First-principles data

HSE06+D3 run on monoclinic C10H8I2N2Pt [C2/c], at 2 gigapascals finished: maximum distance from C to its first-shell neighbors = 1.451 Å, relative volume variation = -11.72 %
MACE-MPA-0+D3(BJ) (machine-learned potential) run on SnSSe [Pmn21] finished: formation energy from the elements = -0.48 eV per atom
revTPSS run on tetragonal Cs2Cd2SbBi [P4mm] finished: density of electronic states g(E) within roughly 0.2 eV on either side of the Fermi level = 0.100 states/eV per atom
PBEsol run on rhombohedral ordered Mg0.2Zn0.8S0.4Se0.6 [R3m] finished: CBM effective mass = 0.13 m0
GFN1-xTB (tight binding) run on 2H-NbS2, ε_[11-20] = -1%, uniaxial (remark: doubtful: this method may have relaxed the cell to another structure than the given one) finished: density of electronic states g(E) within roughly 0.2 eV on either side of the Fermi level = 1.367 states/eV per atom, energy difference ΔE with respect to the unstrained lattice = -0.585 meV atom⁻¹, axial stress under uniaxial loading (tensile positive) = -0.539 GPa
PBEsol run on orthorhombic HfMo5 [Cmmm] finished: density of electronic states g(E) within roughly 0.2 eV on either side of the Fermi level = 0.466 states/eV per atom, G_VRH = 107.6 GPa, Young's modulus E in the Hill approximation = 281.3 GPa, Poisson's ratio νH in the Hill approximation = 0.307, aggregate compressional wave velocity VP = 5.826 km/s, transverse sound velocity vt of the polycrystalline aggregate = 3.073 km/s
r2SCAN+D3(BJ) run on trigonal Li2TiI6 [P-31m] finished: theoretical lowest direct band-gap energy E_dir = 1.056 eV
SCAN run on trigonal TiTaNbMo6 [P312], (0001) in-plane biaxial strain of +1.5% finished: density of electronic states g(E) within roughly 0.2 eV on either side of the Fermi level = 0.725 states/eV per atom
HSE12s+SOC run on orthorhombic ScSi2 [Cmcm] finished: theoretical band gap Eg = 0.00 eV
PBEsol run on In4AlP4Sb [Imm2], on the lattice of In4AlAs4Sb finished: G_VRH = 28.68 GPa, Young's modulus E in the Hill approximation = 69.96 GPa, Poisson's ratio νH in the Hill approximation = 0.219, aggregate compressional wave velocity VP = 4.306 km/s, transverse sound velocity vt of the polycrystalline aggregate = 2.582 km/s, θD from the mean sound velocity = 279.2 K
r2SCAN run on orthorhombic Nb3Ir2PdZnIn2 [Amm2] finished: density of electronic states g(E) within roughly 0.2 eV on either side of the Fermi level = 0.427 states/eV per atom
HSE06 run on orthorhombic U4B3C5 [Pmm2] finished: density of electronic states g(E) within roughly 0.4 eV on either side of the Fermi level = 0.659 states/eV per atom
r2SCAN run on cubic NbO2 [Fm-3m] (remark: doubtful: a missing or small moment may come from starting with too little spin, or none) finished: formation energy from the elements = -2.54 eV per atom; vs expt.: NbO2 (I41/a): formation enthalpy = -194 kcal/mol (298 K)
r2SCAN run on Ta3TeSeS4, sheet finished: theoretical band gap Eg = 0.00 eV
r2SCAN run on orthorhombic BaIrO2 [Cmcm], (010) in-plane biaxial strain of +2% finished: average volume per atom = 17.7 Å³/atom
PBEsol run on hexagonal LaGa2 [P6/mmm] finished: density of electronic states g(E) within roughly 0.2 eV on either side of the Fermi level = 0.573 states/eV per atom, ⟨vF⟩ = 4.415 10⁵ m/s
PBEsol run on tetragonal FeNi4In5 [P4/mmm] (remark: doubtful) finished: spin polarisation in the vicinity of the Fermi level = -37.79 %
rVV10 run on monoclinic C24H28N2O4 [C2/c], at 3 gigapascals finished: CBM effective mass = 1.37 m0
rVV10 run on triclinic C24H16F4I2N2 [P-1], ε_[010] = +2.4%, uniaxial finished: average volume per atom = 11.3 Å³/atom; vs expt.: unstrained C24H16F4I2N2 (P-1): volume = 11.66 Å³/atom (173 K, diffraction)
MACE-MPA-0 (machine-learned potential) run on VRu3O8 [C2/m], at 5 GPa (remark: doubtful: it relaxed to a cell whose proportions differ from the given one's by over 8%) finished: average volume per atom = 10.6 Å³/atom
HSEsol run on Ba3CoC4 [C2/m] finished: average volume per atom = 20.0 Å³/atom
r2SCAN+rVV10 run on Ta8Ru3Cu5 [P4mm] finished: density of electronic states g(E) within roughly 0.4 eV on either side of the Fermi level = 0.488 states/eV per atom
PBEsol run on monoclinic MgCuAgZn6 [Cm], (010) in-plane biaxial strain of +1.5% finished: theoretical band gap Eg = 0.00 eV
rVV10 run on C6H8Cl2N2Pd [P2/c], +1% biaxial strain in the (010) plane finished: hole effective mass mh* harmonically averaged over directions = 1.177 m0, energy difference ΔE with respect to the unstrained lattice = 0.279 meV atom⁻¹, mean in-plane stress (negative in compression) = 0.368 GPa
PET-MAD-S 1.6 (machine-learned potential) run on monoclinic Ir4In3Pb3 [P2/m] finished: formation energy from the elements = 0.03 eV per atom
rev-vdW-DF2 run on Hf3S5Te [P3m1] finished: density of electronic states g(E) within roughly 0.2 eV on either side of the Fermi level = 0.211 states/eV per atom
HISS run on monoclinic Mo2PtS6 [C2/m], at 6 gigapascals finished: density of electronic states g(E) within roughly 0.2 eV on either side of the Fermi level = 0.212 states/eV per atom
HSE06 run on MgCd2F6 [P-31m] finished: theoretical lowest direct band-gap energy E_dir = 6.299 eV
HSE03 run on tetragonal Zr2MnIr2RhAl2 [P-4m2] finished: density of electronic states g(E) within roughly 0.2 eV on either side of the Fermi level = 0.076 states/eV per atom
SOGGA run on tetragonal Y2CoNi4Si3 [P-4m2], ε_[100] = -2%, uniaxial finished: average volume per atom = 14.2 Å³/atom
HSE06 run on hexagonal BaAg2Ge3 [P6/mmm] finished: formation energy from the elements = -0.16 eV per atom
PET-OMAD-S (machine-learned potential) run on orthorhombic ordered Sc0.75Al0.25N [Cmmm] finished: average volume per atom = 10.5 Å³/atom